Formula; Space group; Case; Theory; Remark; Result; measured
PbSn2S2Te; Cmc21; -; PET-MAD-S 1.6 (machine-learned potential); -; formation energy -0.4 eV/atom; -
CrHfC2; No. 141; -; r2SCAN+rVV10; -; net magnetic moment 0.5 μB/atom; -
MgPd3; No. 59; -; PBEsol; -; calculated band gap 0.0 eV; -
Mn2CoIrPt4; No. 123; (1,1) superlattice; PBEsol; -; calculated band gap 0.0 eV; -
Pd6CuAuIn2; No. 2; (2,2) superlattice; HSE06; -; formation energy -0.5 eV/atom; -
SrCaMg4In2O2; No. 123; (1,1) superlattice; MACE-MPA-0 (machine-learned potential); -; bulk modulus 54 GPa; -
Pd2CuNiIn4Bi2; No. 156; (1,1) superlattice; PBEsol; -; density of states within about 0.4 eV of the Fermi level 0.426 states/eV per atom; -
Y3AsTe2; No. 164; -; LDA; doubtful: it includes the strain energy of another functional's geometry; formation energy -1.6 eV/atom; -
Fe3Co; No. 59; -; r²SCAN; doubtful: it relaxed to a cell whose proportions differ from the given one's by over 8%; "density of states within about 0.4 eV of the Fermi level 0.676 states/eV per atom; spin polarisation near the Fermi level -61.48 %; largest spin moment on one atom 2.922 μB"; -
rhombohedral KNbO3; -; -; HSE06; doubtful: two programs disagree under PBEsol; calculated band gap 3.8 eV; -
U2CuNiP4; No. 11; (2,2) superlattice; PET-OMat-S (machine-learned potential); -; volume 16 Å³/atom; -
Pt3Au; No. 221; -; vdW-DF-cx; -; volume 16 Å³/atom; -
Ag; No. 229; -; HSE06; -; density of states within about 0.4 eV of the Fermi level 0.241 states/eV per atom; -
SrNiS3; No. 194; -; PET-OMat-S (machine-learned potential); -; formation energy -0.8 eV/atom; -
CrN; Pnma; -; LAK; -; density of states within about 0.4 eV of the Fermi level 0.603 states/eV per atom; -
CeCuSi; No. 194; -; MACE-MPA-0 (machine-learned potential); -; volume 20 Å³/atom; volume = 20.44 Å³/atom (diffraction)
Sc4BC; No. 115; (2,2) superlattice; r²SCAN; -; formation energy -0.4 eV/atom; -
D019 Ti3Al; -; -; HISS+SOC; -; calculated band gap 0.0 eV; band gap = 0 eV (metallic, no gap)
Cu3Ni3C2; No. 155; (1,1) superlattice; PBEsol; -; volume 10 Å³/atom; -
ZnCN2; No. 166; -; RPA@r2SCAN; -; formation energy 0.0 eV/atom; -
W4B3C3; No. 38; (1,1) superlattice; PET-OMat-S (machine-learned potential); doubtful: the cells may differ in a second way, such as a distortion that only some of them made, so their differences needn't come from the stated change; volume 11 Å³/atom; -
Pt3Mg2In; No. 123; -; PBEsol; -; "density of states within about 0.4 eV of the Fermi level 0.281 states/eV per atom; elastic constant C11 144.4 GPa; elastic constant C12 169.7 GPa; elastic constant C13 101.8 GPa; elastic constant C33 269.5 GPa; elastic constant C44 73.50 GPa"; -
Ge3SSeTe; Imm2; -; r²SCAN; -; volume 24 Å³/atom; -
Pd4Al3Ga3; P2/c; 2 + 2 superlattice; SOGGA; doubtful: it includes the strain energy of another functional's geometry; formation energy -0.7 eV/atom; -
Ge4SPoTe2; No. 42; -; LAK; doubtful: it includes the strain energy of another functional's geometry; formation energy 0.1 eV/atom; -
Nb2Co3Si Laves phase; -; -; r²SCAN; -; "lattice constant a 4.819 Å; lattice constant c 7.493 Å; density 8.611 g/cm³; mean distance to the nearest neighbour 2.465 Å; mean distance from Si to its 6 nearest neighbours 2.349 Å"; -
NbMoN2; No. 194; -; PBEsol; -; formation energy -1.0 eV/atom; -
Li2Lu2Pd2SiGe; No. 160; (2,2) superlattice; SevenNet-0 (machine-learned potential); -; formation energy -0.7 eV/atom; -
CrMoB; No. 125; (2,2) superlattice; MACE-MPA-0 (machine-learned potential); -; bulk modulus 286 GPa; -
Nb3Te; No. 223; -; r2SCAN+SOC; -; density of states within about 0.4 eV of the Fermi level 0.487 states/eV per atom; -
PdNiSi; P4/nmm; -; r2SCAN+rVV10; -; volume 12 Å³/atom; -
Ba6SnGeO2; No. 51; (2,2) superlattice; SevenNet-l3i5 (machine-learned potential); -; formation energy -1.4 eV/atom; -